First-principles data

At the r2SCAN level, Pt [Fm-3m] shows a density of states within about 0.2 eV of the Fermi level of 1.738 states/eV per atom, a mean Fermi velocity of 4.390 10⁵ m/s, a Drude plasma energy (mean over directions) of 8.883 eV and a resistivity times mean free path, ρλ (mean over directions) of 3.592 10⁻¹⁶ Ω m². As measured, it has a plasma energy of 5.15 eV (Drude fit by eye to infrared optical constants).

According to PBEsol, Ba2TeSe [No. 123] has a density of 5.167 g/cm³, a mean distance to the nearest neighbour of 3.381 Å, a mean distance from Se to its 6 nearest neighbours of 3.381 Å and a mean distance from Te to its 6 nearest neighbours of 3.381 Å.

According to PBEsol, defect chalcopyrite CdGa2S4 [I-4] has a lowest optical phonon at the zone centre (negative if imaginary) of 81.34 cm⁻¹, a mean lattice thermal conductivity at 300 K of 7.251 W/(m K), a lattice thermal conductivity across the c axis at 300 K of 6.871 W/(m K), a lattice thermal conductivity along the c axis at 300 K of 8.010 W/(m K) and a mean lattice thermal conductivity at 300 K with a single isotope of each element of 7.434 W/(m K).

At the r2SCAN level, rock salt boron monophosphide shows a volume of 10.1 Å³ per atom. Experimentally, BP (F-43m) has a volume of 11.77 Å³/atom (diffraction).

According to PBEsol, K2PtBr4 [P4/mmm] (+1% biaxial strain in the (001) plane) (remark: without LO-TO splitting) has a highest zone-center phonon frequency of 234 cm⁻¹. As measured, unstrained K2PtBr4 (P4/mmm) has a highest zone-centre phonon of 232 cm⁻¹ (powder, far-infrared transmission).

At the revPBE level, α-germanium(II) telluride [No. 160] ((0001) in-plane biaxial strain of +2%) shows a computed smallest direct gap of 0.753 eV.

According to PET-OMat-S (machine-learned potential), rock-salt ZrN [Fm-3m] (-2.25% biaxial strain in the (001) plane, other dimensions held) (remark: without LO-TO splitting) has a highest zone-center phonon frequency of 520 cm⁻¹.

At the LDA level, L10 CuNi shows a formation energy of 0.05 eV per atom.

According to B3LYP, zinc blende beryllium selenide [No. 216] (-2.4% strain applied along the [110] axis) has a computed smallest direct gap of 5.938 eV. When unstrained BeSe (zincblende, F-43m) is measured, the smallest direct gap is 5.5 eV (direct gap at zone centre).

According to PBEsol, Zn2CdSeTe2 [No. 119] has a density of 5.720 g/cm³, a mean distance to the nearest neighbour of 2.587 Å, a lattice constant a of 4.285 Å and a mean distance from the Cd site to its 4 nearest neighbours of 2.776 Å.

At the SCAN level, alpha-titanium [No. 194] (at a pressure of 10 GPa) shows a volume of 15.9 Å³ per atom. Experiment gives Ti (P63/mmc) at ambient pressure a volume of 17.66 Å³/atom (diffraction).

At the PBEsol level, B2 CdLa (at a pressure of 3 GPa) shows a density of states within about 0.2 eV of the Fermi level of 1.212 states/eV per atom, a mean Fermi velocity of 3.597 10⁵ m/s, a shear modulus (Hill average) of 18.63 GPa, a Young's modulus (Hill average) of 50.85 GPa, an elastic constant C11 of 69.07 GPa and an elastic constant C12 of 59.55 GPa.

According to PBE, rutile-type osmium(IV) oxide (at a pressure of 7.5 GPa) (remark: without LO-TO splitting) has a highest zone-center phonon frequency of 730 cm⁻¹. In experiments on OsO2 (P42/mnm) at ambient pressure, the highest zone-centre phonon is 725 cm⁻¹ (single crystal, 295 K, Raman).

According to MACE-MPA-0 (machine-learned potential), vacancy-ordered double perovskite rubidium chloroplatinate has a formation energy of -1.36 eV per atom. In experiments on it, the formation enthalpy is -1.4344 eV/atom (298 K).

At the LDA level, InAlLa6N2 [No. 225] shows a density of states within about 0.4 eV of the Fermi level of 0.599 states/eV per atom.

According to optB86b-vdW, β-cobalt monoaluminide has a density of states within about 0.2 eV of the Fermi level of 0.434 states/eV per atom, a mean Fermi velocity of 3.149 10⁵ m/s, a Drude plasma energy (mean over directions) of 3.993 eV and a resistivity times mean free path, ρλ (mean over directions) of 17.22 10⁻¹⁶ Ω m².

At the r2SCAN level, cubic mercury difluoride (-2.4% strain applied along the [111] axis) shows an energy relative to the unstrained cell of 0.904 meV/atom and a uniaxial stress, positive in tension of -0.822 GPa.

According to r2SCAN, NbTaV2C4 [No. 123] has an elastic constant C33 of 670.4 GPa, an elastic constant C44 of 187.9 GPa, a Poisson's ratio (Hill average) of 0.220, a longitudinal speed of sound in a polycrystal of 8.367 km/s, a transverse speed of sound in a polycrystal of 5.013 km/s and an elastic Debye temperature of 761.5 K.

According to rSCAN, CuAu-ordered AlGaN2 has a volume of 11.0 Å³ per atom.

According to PBEsol, PtRuHfSi2 [No. 119] (remark: without LO-TO splitting) has a highest zone-center phonon frequency of 574 cm⁻¹.

According to PBEsol, BGaAs2 [No. 115] has a volume of 17.8 Å³ per atom.

At the PBE+D3(BJ) level, cadmium dichloride [No. 166] (remark: without LO-TO splitting) shows a highest zone-center phonon frequency of 224 cm⁻¹.

According to RPBE, hexagonal close-packed elemental potassium (remark: doubtful) has an energy relative to the bcc structure of 15.54 meV/atom.

At the PBEsol level, copper [No. 225] ((001) in-plane biaxial strain of +1.6%) shows a resistivity from phonons at 300 K (in the basal plane) of 1.706 μΩ cm, a resistivity from phonons at 300 K (along c) of 1.726 μΩ cm, an electron-phonon coupling constant λ of 0.121 and an electrons' mean free path at 300 K of 39.51 nm. When unstrained Cu (Fm-3m) is measured, the resistivity is 1.673 μΩ cm (bulk), the resistivity is 1.72 μΩ cm (bulk) and the electron–phonon coupling constant is 0.08 (femtosecond pump-probe reflectivity).

According to MEAM (force field), wurtzite aluminium nitride [No. 186] (-1.5% strain applied along the [11-20] axis) has a volume of 10.4 Å³ per atom. In the lab, unstrained AlN (P63mc) shows a volume of 10.43 Å³/atom (diffraction).

According to GW (G0W0 from PBE), rock-salt LiCl [Fm-3m] (at 4 GPa) has a computed smallest direct gap of 9.733 eV. When LiCl (Fm-3m) at ambient pressure is measured, the band gap is 9.4 eV.

According to PBE, AgLa [No. 221] (keeping the LaZn lattice) has a density of states within about 0.2 eV of the Fermi level of 1.071 states/eV per atom and a mean Fermi velocity of 4.648 10⁵ m/s.

At the PBE+D3 level, zinc blende ZnTe (uniaxial strain ∥ [111]: +3%, transverse dimensions constant) shows a computed band gap of 1.03 eV. When unstrained ZnTe (F-43m) is measured, the band gap is 2.39 eV (2 K).

According to SevenNet-l3i5 (machine-learned potential), Ca3BN3 [No. 123] (under biaxial strain of -3.6% in the (001) plane, other dimensions fixed) has an energy relative to the unstrained cell of 22.07 meV/atom and a mean in-plane stress, positive in tension of -7.152 GPa.

According to LDA, TiTc [Pm-3m] has a bulk modulus of 235 GPa.

According to GFN1-xTB (tight binding), wurtzite SiGe [No. 186] ((0001) in-plane biaxial strain of -1.6%) has a mean electron effective mass of 0.25 electron masses.

At the revPBE level, Pd3Ir [No. 221] shows a volume of 15.2 Å³ per atom.